{"compound": "HgCd3SSe3", "space_group": "Pm", "method": "DFT (PBEsol)", "G_Hill [GPa]": 15.10, "Young's modulus (Voigt–Reuss–Hill average) [GPa]": 41.41, "max. Γ phonon freq. (computed cell) [cm-1]": 264.0, "excess enthalpy over a mechanical mixture of Pm Cd4SSe3 and Pm Hg4SSe3 [meV/atom]": 7.004, "Hill-averaged Poisson ratio": 0.371, "longitudinal sound velocity vl (polycrystalline) [km s⁻¹]": 3.473}
{"compound": "TiRh2", "space_group": "P2/m", "method": "r2SCAN+rVV10", "electronic DOS in a window of about ±0.4 eV centered on the Fermi energy [states/eV per atom]": 0.644}
{"compound": "InNb4C2O", "space_group": "P-6m2", "method": "DFT (r2SCAN)", "electronic DOS in a window of about ±0.2 eV centered on the Fermi energy [states/eV per atom]": 0.370}
{"compound": "Ba3CaTa2O9", "space_group": "P-3m1", "method": "r2SCANh", "calculated Eg^dir [eV]": 4.873}
{"compound": "Al2AgNaS2Te2", "space_group": "C2", "method": "DFT-LDA", "enthalpy of formation [eV atom⁻¹]": -0.77}
{"compound": "NiCo3Fe6", "space_group": "Amm2", "method": "DFT (PBEsol)", "magnetization M [μB per atom]": 2.07}
{"compound": "LiNO2", "space_group": "Imm2", "method": "hybrid DFT (HSE06)", "calculated Eg^dir [eV]": 4.302}
{"compound": "KCs2At3", "space_group": "P-3m1", "method": "DFT-LDA", "lowest optical phonon frequency at Γ (imaginary shown as negative) [cm-1]": 34.29}
{"compound": "Ir2SnPb3", "space_group": "Pn-3m", "method": "DFT (r2SCAN)", "density [g/cm3]": 13.16, "average nearest-neighbor distance [angstrom]": 2.846, "cell parameter a [angstrom]": 6.572, "average distance from Sn to its 4 nearest neighbors [angstrom]": 2.846, "average distance from Pb to its 4 nearest neighbors [angstrom]": 2.846}
{"compound": "Cu2ZnSnS4 (copper zinc tin sulfide)", "space_group": "I-4", "method": "hybrid DFT (HSE06)", "calculated Eg^dir [eV]": 1.315}
{"compound": "MoWTe4", "space_group": "R3m", "method": "HSEsol", "calculated Eg^dir [eV]": 1.308}
{"compound": "CoKO2", "space_group": "P4/nmm", "system": "ε_biax = +2% in the (001) plane, all other strains zero", "method": "B3LYP", "remark": "not the ground state", "lowest optical phonon frequency at Γ (imaginary shown as negative) [cm-1]": 100.6}
{"compound": "CuTi4AgPt4", "space_group": "Pmm2", "method": "DFT (r2SCAN)", "cell volume per atom [Å³ per atom]": 15.2}
{"compound": "ZrTiO4 (zirconium titanate)", "space_group": "C2", "method": "hybrid DFT (HSE06)", "calculated energy gap [eV]": 4.14, "measured": "ZrTiO4 (alloy, Pbcn): band gap 3.65 eV (diffuse reflectance at room temperature)"}
{"compound": "InLi5F8", "space_group": "I-4m2", "method": "SevenNet-0 (machine-learned potential)", "remark": "without LO-TO splitting", "highest-frequency Γ mode without LO–TO splitting [cm-1]": 510}
{"compound": "Sc4SnC2Se", "space_group": "P-6m2", "method": "DFT (PBEsol)", "electronic DOS in a window of about ±0.2 eV centered on the Fermi energy [states/eV per atom]": 0.257, "G_Hill [GPa]": 74.28, "Young's modulus (Voigt–Reuss–Hill average) [GPa]": 181.2, "elastic stiffness coefficient c11 [GPa]": 212.3, "elastic stiffness coefficient c12 [GPa]": 64.04, "elastic stiffness coefficient c13 [GPa]": 51.58}